DFT results

PBE+U run on Ho2Eu2C5 (Pbam) finished: volume per atom = 18 A^3/atom
PBE0@PBE run on silica (P6222), -3% equibiaxial strain in (0001) finished: computed E_g (direct) = 8.250 eV; vs lab value: unstrained SiO2 (P42/mnm): optical gap 8.75 eV (single crystal, 290 K, optical absorption threshold)
r²SCAN run on Sr2HfZrO6 (Pmm2), at 9 GPa (remark: doubtful) finished: volume per atom = 13 A^3/atom
r²SCAN run on Al3C2F (P-4m2) finished: DOS near E_F (about ±0.2 eV) = 0.130 states/eV per atom
r²SCAN run on Ag2S (Cmcm), -0.5% biaxial strain in the (001) plane finished: computed band gap = 1.6 eV; vs lab value: unstrained Ag2S (monoclinic phase I (distorted anti-PbCl2 type), P21/c): band gap 0.9 eV (synchrotron IR transmission)
MACE-MPA-0 (machine-learned potential) run on Ti2CO2 (I-4m2), at 2 GPa finished: volume per atom = 14 A^3/atom
LDA run on KCrSe2 (R-3m), +1.5% biaxial strain in the (0001) plane finished: highest spin magnetic moment among all atomic sites = 2.939 Bohr magnetons
GGA-PBEsol run on Cd2STe (P4/mmm) finished: DOS near E_F (about ±0.2 eV) = 0.221 states/eV per atom, mean Fermi velocity ⟨v_F⟩ = 5.469 10⁵ m/s
WC run on Mo2WZrN4 (P-3m1), -1.5% equibiaxial strain in (11-20) finished: computed band gap = 0.0 eV
EAM (force field) run on bcc cobalt finished: E − E_hcp = 63.72 meV atom⁻¹
BLYP run on NiFe2Co (P4/mmm), in the CoPd2Ni lattice finished: DOS near E_F (about ±0.2 eV) = 1.193 states/eV per atom, electron spin polarization in an energy window around E_F = -73.33 %, highest spin magnetic moment among all atomic sites = 2.847 Bohr magnetons
GGA-PBEsol run on Bi7Cs3Se12 (Cm), uniaxial strain ∥ [100]: +2% finished: volume per atom = 33 A^3/atom; vs lab value: unstrained Bi7Cs3Se12 (Cm): volume 33.29 Å³/atom (293 K, diffraction)
GGA-PBE run on VTiO4 (I-4m2), initial space group I-4m2 finished: enthalpy of formation = -2.7 eV/atom
r2SCAN+rVV10 run on Sn2SSe (Pmm2), -0.5% uniaxial strain along [010] finished: volume per atom = 26 A^3/atom
optB88-vdW run on W2ZnMgO8 (P2) finished: conduction-band effective mass = 1.68 m_0
SevenNet-0+D3(BJ) (machine-learned potential) run on TaNbN2 (Imm2) finished: bulk elastic modulus = 340 GPa
GGA-PBEsol run on FeMo (Cmme), uniaxial strain ∥ [100]: +1% finished: longest Mo bond length in the first coordination shell = 3.134 Å, avg. transverse strain ε_T = -0.373 %
HSE run on CaH2O2, freestanding sheet, in the CdH2O2 lattice finished: ionization potential = 6.0 eV
PET-OMat-S (machine-learned potential) run on Al3P2As (P3m1) finished: elastic modulus C44 = 38.94 GPa
GGA-PBEsol run on Co4Mn4CN (P4/mmm) finished: volume per atom = 10 A^3/atom
MEAM (force field) run on B2 iron monoaluminide, -1% equibiaxial strain in (110) finished: strain-induced change in total energy = 1.838 meV atom⁻¹, mean in-plane stress σ_∥ (positive = tensile) = -2.420 GPa
GFN1-xTB (tight binding) run on In4AsP3 (P1), ordered Cm structure with 42% unlike-atom pairs finished: volume per atom = 27 A^3/atom
CHGNet 0.3.0 (machine-learned potential) run on bcc iron (Im-3m), uniaxial strain ∥ [001]: -3.6% finished: strain-induced change in total energy = 0.545 meV atom⁻¹, stress along the uniaxial loading direction (positive for tension) = -0.586 GPa
r²SCAN run on Zr2GeO6 (P-3m1) finished: enthalpy of formation = -2.8 eV/atom
optB88-vdW run on AlGaN2 (P3m1) (remark: doubtful: it includes the strain energy of another functional's geometry) finished: energy relative to the Cm phase = 2.15 meV atom⁻¹
vdW-DF-cx run on Ir3Ta (Pm-3m), in the FeIr3 lattice finished: bulk elastic modulus = 518 GPa
GGA-PBEsol run on Cr3Zr4N7 (C2/m) finished: enthalpy of formation = -1.3 eV/atom
PBE+D3(BJ) run on MoW3S3Se5 (P3m1), uniaxial strain ∥ [11-20]: -2% finished: unit-cell parameter a = 3.224 Å, c-axis lattice parameter = 25.14 Å, ρ = 8.457 g cm⁻³, average nearest-neighbour interatomic distance = 2.462 Å, shortest Se–neighbor distance in the first coordination shell = 2.516 Å, longest Se bond length in the first coordination shell = 2.540 Å
GGA-PBE run on MoTiSi4 (Amm2), +3% (001) biaxial strain, out-of-plane dimension fixed finished: average nearest-neighbour interatomic distance = 2.558 Å, shortest Mo–neighbor distance in the first coordination shell = 2.658 Å, longest Mo bond length in the first coordination shell = 2.967 Å
PBE+D3+SOC run on zinc-blende gallium antimonide finished: computed band gap = 0.0 eV; vs lab value: band gap 0.81 eV (zincblende, 4 K)
HSE06@PBE run on Sn2S3Se (P3m1), at 1 gigapascals finished: computed band gap = 1.2 eV
r²SCAN run on GaBSb2 (P3m1) finished: DOS near E_F (about ±0.2 eV) = 0.073 states/eV per atom, G_VRH = 46.66 GPa, Hill-averaged Young's modulus = 114.4 GPa, elastic modulus C11 = 128.9 GPa, elastic modulus C12 = 39.51 GPa, elastic modulus C13 = 27.98 GPa